compound; symmetry; functional; result; observed
Au4 Ba2 Ge3 Zn1; No. 115; DFT (r2SCAN); "unscreened plasma energy of free electrons 4.23 eV; least unscreened plasma energy over polarisations 3.32 eV; lowest plasmon 11.56 eV; plasmonic quality −ε1/ε2 at 633 nm 0.04; sunlight absorbed by an opaque piece 41 %; daylight through a 10 nm film 24 %"; -
Au1 Nb6 Ti1; No. 38; DFT (r2SCAN); "unscreened plasma energy of free electrons 5.24 eV; least unscreened plasma energy over polarisations 5.12 eV; lowest plasmon 11.33 eV; plasmonic quality −ε1/ε2 at 633 nm 0.39; sunlight absorbed by an opaque piece 32 %; daylight through a 10 nm film 19 %"; -
Cu1 In2 Ni3 Zr2; No. 156; DFT (r2SCAN); "unscreened plasma energy of free electrons 3.56 eV; least unscreened plasma energy over polarisations 2.58 eV; lowest plasmon 13.57 eV; sunlight absorbed by an opaque piece 48 %; daylight through a 10 nm film 22 %; width of hyperbolic range 0.00 eV"; -
Ga4 La1 Mg1; No. 191; DFT (r2SCAN); "unscreened plasma energy of free electrons 4.77 eV; least unscreened plasma energy over polarisations 2.80 eV; lowest plasmon 13.32 eV; plasmonic quality −ε1/ε2 at 633 nm 0.61; sunlight absorbed by an opaque piece 30 %; daylight through a 10 nm film 22 %"; -
BaYbPBr; R3m; r2SCAN+rVV10; "unscreened plasma energy of free electrons 1.12 eV; lowest plasmon 11.99 eV; sunlight absorbed by an opaque piece 79 %; daylight through a 10 nm film 70 %; width of hyperbolic range 0.00 eV; mean interband ε2 from 800 to 2500 nm 3.8"; -
Ca4InGa2; R-3m; DFT (r2SCAN); "unscreened plasma energy of free electrons 2.88 eV; least unscreened plasma energy over polarisations 2.58 eV; lowest plasmon 10.78 eV; plasmonic quality −ε1/ε2 at 633 nm 0.39; sunlight absorbed by an opaque piece 39 %; daylight through a 10 nm film 31 %"; -
Ag3 Au2 Zn2; No. 71; DFT (r2SCAN); "unscreened plasma energy of free electrons 7.70 eV; least unscreened plasma energy over polarisations 7.33 eV; plasmonic quality −ε1/ε2 at 633 nm 1.7; sunlight absorbed by an opaque piece 19 %; daylight through a 10 nm film 36 %; width of hyperbolic range 0.00 eV"; -
YRhSn; Pnma; DFT (r2SCAN); "unscreened plasma energy of free electrons 2.95 eV; least unscreened plasma energy over polarisations 2.51 eV; lowest plasmon 14.58 eV; sunlight absorbed by an opaque piece 50 %; daylight through a 10 nm film 30 %; width of hyperbolic range 0.00 eV"; -
Ga1 Ni4 Rh4; No. 139; DFT (r2SCAN); "unscreened plasma energy of free electrons 4.54 eV; least unscreened plasma energy over polarisations 4.34 eV; plasmonic quality −ε1/ε2 at 633 nm 0.79; sunlight absorbed by an opaque piece 26 %; daylight through a 10 nm film 19 %; width of hyperbolic range 0.00 eV"; -
Al8 Au3 Ca3; No. 12; DFT (r2SCAN); "unscreened plasma energy of free electrons 4.09 eV; least unscreened plasma energy over polarisations 3.33 eV; lowest plasmon 13.60 eV; plasmonic quality −ε1/ε2 at 633 nm 0.17; sunlight absorbed by an opaque piece 37 %; daylight through a 10 nm film 20 %"; -
Y2NiCu; Amm2; DFT (r2SCAN); "unscreened plasma energy of free electrons 4.02 eV; least unscreened plasma energy over polarisations 3.09 eV; lowest plasmon 6.42 eV; plasmonic quality −ε1/ε2 at 633 nm 0.27; sunlight absorbed by an opaque piece 38 %; daylight through a 10 nm film 29 %"; -
B1 Pd3 Sr1; No. 221; DFT (r2SCAN); "unscreened plasma energy of free electrons 3.85 eV; lowest plasmon 12.75 eV; sunlight absorbed by an opaque piece 47 %; daylight through a 10 nm film 25 %; mean interband ε2 from 800 to 2500 nm 20"; -
Hf4BiAsP2; P-6m2; DFT (r2SCAN); "unscreened plasma energy of free electrons 2.47 eV; least unscreened plasma energy over polarisations 1.84 eV; lowest plasmon 19.08 eV; sunlight absorbed by an opaque piece 47 %; daylight through a 10 nm film 27 %; width of hyperbolic range 0.00 eV"; -
Co1 Fe5; No. 65; DFT (r2SCAN); "unscreened plasma energy of free electrons 6.31 eV; least unscreened plasma energy over polarisations 6.11 eV; lowest plasmon 7.05 eV; plasmonic quality −ε1/ε2 at 633 nm 0.07; sunlight absorbed by an opaque piece 39 %; daylight through a 10 nm film 24 %"; -
B1 Rh6 Zr2; No. 225; DFT (r2SCAN); "unscreened plasma energy of free electrons 4.81 eV; lowest plasmon 10.64 eV; sunlight absorbed by an opaque piece 45 %; daylight through a 10 nm film 20 %; mean interband ε2 from 800 to 2500 nm 28"; -
Ga3 La2 Pd1; No. 194; DFT (r2SCAN); "unscreened plasma energy of free electrons 3.67 eV; least unscreened plasma energy over polarisations 3.43 eV; lowest plasmon 12.64 eV; plasmonic quality −ε1/ε2 at 633 nm 0.01; sunlight absorbed by an opaque piece 39 %; daylight through a 10 nm film 16 %"; -
In2 Sr1 Zn1; No. 63; DFT (r2SCAN); "unscreened plasma energy of free electrons 4.41 eV; least unscreened plasma energy over polarisations 4.24 eV; lowest plasmon 10.87 eV; plasmonic quality −ε1/ε2 at 633 nm 0.04; sunlight absorbed by an opaque piece 38 %; daylight through a 10 nm film 16 %"; -
Ga1 Rh3 Ti2; No. 164; DFT (r2SCAN); "unscreened plasma energy of free electrons 2.45 eV; least unscreened plasma energy over polarisations 2.24 eV; lowest plasmon 14.01 eV; sunlight absorbed by an opaque piece 48 %; daylight through a 10 nm film 24 %; width of hyperbolic range 0.00 eV"; -
Ba1 Mo6 Se8; No. 148; DFT (r2SCAN); "unscreened plasma energy of free electrons 1.04 eV; lowest plasmon 22.43 eV; sunlight absorbed by an opaque piece 65 %; daylight through a 10 nm film 40 %; width of hyperbolic range 0.00 eV; mean interband ε2 from 800 to 2500 nm 4.6"; -
Fe5 Si3; No. 229; DFT (r2SCAN); "unscreened plasma energy of free electrons 1.93 eV; lowest plasmon 23.67 eV; sunlight absorbed by an opaque piece 48 %; daylight through a 10 nm film 16 %; mean interband ε2 from 800 to 2500 nm 15"; -
B2 Ni1 V2; No. 127; DFT (r2SCAN); "unscreened plasma energy of free electrons 3.10 eV; least unscreened plasma energy over polarisations 2.98 eV; lowest plasmon 11.57 eV; sunlight absorbed by an opaque piece 44 %; daylight through a 10 nm film 20 %; width of hyperbolic range 0.00 eV"; -
Hf1 In1 Ti1 Zn1; No. 99; DFT (r2SCAN); "unscreened plasma energy of free electrons 3.82 eV; least unscreened plasma energy over polarisations 2.73 eV; lowest plasmon 14.33 eV; sunlight absorbed by an opaque piece 44 %; daylight through a 10 nm film 27 %; width of hyperbolic range 0.00 eV"; -
Au3 Rb1 Tl4; No. 123; DFT (r2SCAN); "unscreened plasma energy of free electrons 4.87 eV; least unscreened plasma energy over polarisations 3.71 eV; lowest plasmon 8.47 eV; plasmonic quality −ε1/ε2 at 633 nm 0.13; sunlight absorbed by an opaque piece 39 %; daylight through a 10 nm film 29 %"; -
Al3 N1 Zr3; No. 227; DFT (r2SCAN); "unscreened plasma energy of free electrons 2.44 eV; lowest plasmon 16.91 eV; sunlight absorbed by an opaque piece 46 %; daylight through a 10 nm film 27 %; mean interband ε2 from 800 to 2500 nm 37"; -
Ca1 In6 Rh4; No. 121; DFT (r2SCAN); "unscreened plasma energy of free electrons 2.86 eV; lowest plasmon 11.18 eV; plasmonic quality −ε1/ε2 at 633 nm 0.29; sunlight absorbed by an opaque piece 41 %; daylight through a 10 nm film 31 %; width of hyperbolic range 0.00 eV"; -
Ge1 La1 Pt3; No. 107; DFT (r2SCAN); "unscreened plasma energy of free electrons 3.66 eV; least unscreened plasma energy over polarisations 3.30 eV; lowest plasmon 13.66 eV; sunlight absorbed by an opaque piece 43 %; daylight through a 10 nm film 23 %; width of hyperbolic range 0.00 eV"; -
Au4 In1 Sn12; No. 204; DFT (r2SCAN); "unscreened plasma energy of free electrons 3.55 eV; lowest plasmon 12.36 eV; plasmonic quality −ε1/ε2 at 633 nm 0.43; sunlight absorbed by an opaque piece 29 %; daylight through a 10 nm film 13 %; mean interband ε2 from 800 to 2500 nm 67"; -
CaAu9Bi2; P63/mmc; DFT (r2SCAN); "unscreened plasma energy of free electrons 3.32 eV; lowest plasmon 10.77 eV; plasmonic quality −ε1/ε2 at 633 nm 0.12; sunlight absorbed by an opaque piece 39 %; daylight through a 10 nm film 24 %; width of hyperbolic range 0.00 eV"; -
Ca4SnSb; P4/mmm; DFT (r2SCAN); "unscreened plasma energy of free electrons 2.40 eV; least unscreened plasma energy over polarisations 2.33 eV; lowest plasmon 0.78 eV; width of clear window above plasmon 0.31 eV; sunlight absorbed by an opaque piece 70 %; daylight through a 10 nm film 46 %"; -
Ga3 Mg1 Rh4; No. 47; DFT (r2SCAN); "unscreened plasma energy of free electrons 4.56 eV; least unscreened plasma energy over polarisations 4.39 eV; lowest plasmon 19.28 eV; sunlight absorbed by an opaque piece 46 %; daylight through a 10 nm film 25 %; width of hyperbolic range 0.00 eV"; -
Co4 Fe3 Ti1; No. 47; DFT (r2SCAN); "unscreened plasma energy of free electrons 4.07 eV; least unscreened plasma energy over polarisations 3.49 eV; lowest plasmon 15.98 eV; sunlight absorbed by an opaque piece 42 %; daylight through a 10 nm film 16 %; width of hyperbolic range 0.00 eV"; -
O3 Ru1 Sr1; No. 194; DFT (r2SCAN); "unscreened plasma energy of free electrons 1.87 eV; least unscreened plasma energy over polarisations 1.63 eV; lowest plasmon 10.92 eV; sunlight absorbed by an opaque piece 72 %; daylight through a 10 nm film 81 %; width of hyperbolic range 0.00 eV"; O3 Ru1 Sr1 (Pnma): plasma energy = 3.41 eV (film, Drude-Lorentz fit to ellipsometry)